GaB3N2As2 (space group Pmm2) was studied in HSE06@PBE, where its calculated lowest direct bandgap equals 1.077 eV.
Within WC, ordered PbZr0.5Ti0.5O3 (space group Pmm2) ((001)-plane biaxial strain: -1.6%) (remark: doubtful) is found to have an electron effective mass m* of 1.00 mₑ.
Within r2SCAN+rVV10, ZrVO4 (space group P-3m1) is found to have a magnetic moment of 0.17 μB per atom.
Within PBE, LuPrSn6 (space group P4/mmm) is found to have an atomic volume of 26.3 Å³ per atom.
magnesium iodide (space group P63mc) was studied in PBEsol+D3, where its atomic volume equals 33.3 Å³ per atom. In the lab, MgI2 (P-3m1) shows a volume of 34.18 Å³/atom (150 K, diffraction).
Within PBEsol+D3(BJ), ordered CdSe0.5S0.5 (space group P-4m2) is found to have a Hill-averaged shear modulus GH of 15.49 GPa, a Young's modulus E in the Hill approximation of 42.90 GPa, a C11 of 89.09 GPa, a C12 of 41.30 GPa and a C13 of 56.52 GPa.
Sn3Zn3As4 (space group P-42m) was studied in PET-OMat-S (machine-learned potential), where its atomic volume equals 26.4 Å³ per atom.
Within PBE, MnRuP (space group Pnma) is found to have a magnetic moment of 1.09 μB per atom.
MnZn4Se5 (space group R3m) was studied in PBEsol (remark: doubtful: the gap is so narrow that the bands may be crossed or inverted), where its calculated band gap equals 0.14 eV.
Within PET-OMAD-S (machine-learned potential), ordered Hf0.25Ti0.75O2 (space group C222) (uniaxial strain ε = +2.4% along [010]) is found to have an atomic volume of 12.0 Å³ per atom.
Within MACE-MPA-0 (machine-learned potential), SnCd3Hf4O12 (space group Im-3) is found to have an atomic volume of 13.1 Å³ per atom.
Within PBE, Al4PAs3 (space group Amm2) is found to have a softest optical mode frequency at q = 0 (negative if unstable) of 74.63 cm⁻¹, an average ε∞ of 9.171 and an isotropically averaged refractive index n(λ → ∞) of 3.028.
Within PBEsol, Fe2CoNi (space group P4/mmm) is found to have an enthalpy of formation of 0.04 eV atom⁻¹.
SnGeSi (space group Cm) was studied in optB88-vdW, where its DOS within ~0.4 eV of EF equals 0.121 states/eV per atom.
silver antimony telluride (space group R3m) was studied in PBE, where its crystal density equals 5.462 g/cm^3, its average nearest-neighbour interatomic distance equals 2.840 Å, its unit-cell parameter a equals 5.043 Å, its c lattice constant equals 20.07 Å and its avg. NN distance at the Ag site (4 neighbors) equals 2.933 Å. Experiment gives AgSbTe2 (Fm-3m) a density of 7.12 g/cm³ (X-ray density).
Within LAK, a 2D slab of ordered GaTe0.25Se0.625S0.125 (remark: doubtful) is found to have an EA of 3.51 eV.
ordered In0.375Ga0.625Se0.75S0.25 (space group P3m1) ((0001)-plane biaxial strain: +2%) was studied in PET-OMAD-S+D3(BJ) (machine-learned potential), where its atomic volume equals 24.6 Å³ per atom.
MgZnHf2O6 (space group R3) was studied in LDA, where its softest optical mode frequency at q = 0 (negative if unstable) equals 121.4 cm⁻¹, its average ε∞ equals 4.333, its isotropically averaged refractive index n(λ → ∞) equals 2.082 and its optical birefringence (extraordinary minus ordinary) equals -0.136.
Within MACE-MPA-0 (machine-learned potential), SiGe (space group P-6m2) is found to have a C44 of 40.84 GPa, a VRH Poisson's ratio of 0.248, an empirical Vickers hardness estimate of 7.227 GPa, a longitudinal sound speed in the polycrystalline material of 6.118 km s⁻¹, a polycrystalline shear wave velocity of 3.542 km s⁻¹ and an elastic Debye temperature θD of 418.2 K.
WS2 (space group P63/mmc) (-0.75% uniaxial strain along [1-100]) was studied in PBE, where its calculated band gap equals 0.92 eV. In experiments on unstrained WS2 (2H, P63/mmc), the band gap is 1.35 eV (single crystal, 300 K, indirect, optical absorption).
Within LAK, KSrHfBiO6 (space group P42/mmc) is found to have an electron effective mass m* of 0.31 mₑ.
Within r2SCAN, ordered Ga0.4Al0.6Sb (space group R3m) is found to have an electron effective mass m* of 0.08 mₑ.
Within r2SCAN, Pb2Zr2N3F3 (space group Pmmm) (remark: doubtful: it includes the strain energy of another functional's geometry) is found to have an enthalpy of formation of -1.71 eV atom⁻¹.
B2 cobalt aluminide was studied in LDA, where its atomic volume equals 11.0 Å³ per atom.
Within r2SCAN+SOC, Th3Si2 (space group P4/mbm) ((100)-plane biaxial strain: -1%) is found to have a DOS within ~0.2 eV of EF of 0.748 states/eV per atom.
Within PBEsol, Fe2Ru3Ni3 (space group Pmmm) (uniaxial strain ε = -2.4% along [010]) is found to have an atomic volume of 11.7 Å³ per atom.
Within rigid-ion Morse (force field), ordered MgSn0.5Ge0.5O3 (space group Cm) ((100)-plane biaxial strain: -1%) is found to have an atomic volume of 11.8 Å³ per atom.
scandium monogermanide (space group Cmcm) was studied in BLYP, where its calculated band gap equals 0.00 eV.
Within PBEsol, rock-salt TlBr (space group Fm-3m) is found to have a static k value of 17.6. In experiments on TlBr (BCC, Pm-3m), the static permittivity is 29.8 (300 K).
Within revPBE, C15 NbCr2 (space group Fd-3m) ((111)-plane biaxial strain: -1%) is found to have a DOS within ~0.2 eV of EF of 1.103 states/eV per atom.
Ni3Au3Sn2 (space group R-3m) ((11-20)-plane biaxial strain: -0.75%) was studied in PET-OMat-S (machine-learned potential), where its atomic volume equals 16.6 Å³ per atom.
Within PBE, gray tin (tin) is found to have a VRH Poisson's ratio of 0.262, an empirical Vickers hardness estimate of 3.062 GPa, a longitudinal sound speed in the polycrystalline material of 3.424 km s⁻¹, a polycrystalline shear wave velocity of 1.946 km s⁻¹ and an elastic Debye temperature θD of 193.6 K. Experiment gives it a Debye temperature of 210 K (gray, calorimetric, low-temperature limit). Experiment gives Sn (I41/amd) a Poisson's ratio of 0.33 (293 K, annealed) and a transverse speed of sound of 1.67 km/s (polycrystal, 295 K). Experiment gives Sn (body-centred tetragonal, I41/amd) a Knoop hardness of 7 kgf/mm². Experiment gives Sn (phase not stated) a longitudinal speed of sound of 3.32 km/s (plate (bulk) velocity).